Calculated properties

Ba2BiNbO6 (space group P4/mmm) (at 10 GPa) was studied in r²SCAN+D3(BJ)-ATM, where its volume equals 14.7 Å³/atom.
Within PBEsol, wolframite-type ScTaO4 (space group P2/c) is found to have a density of 6.946 g/cm³, a mean distance to the nearest neighbour of 1.954 Å, a lattice constant a of 4.797 Å, a lattice constant b of 5.671 Å, a lattice constant c of 5.097 Å and a β of the conventional cell of 91.42 °.
Within r²SCAN, hcp Pd (space group P63/mmc) (at 6 GPa) is found to have a volume of 14.6 Å³/atom. In the lab, Pd (Fm-3m) at ambient pressure shows a volume of 14.71 Å³/atom (diffraction).
Within r²SCAN, PtBaP (space group P2₁3, no. 198) (+3% axial strain in the [111] direction) is found to have a volume of 23.9 Å³/atom.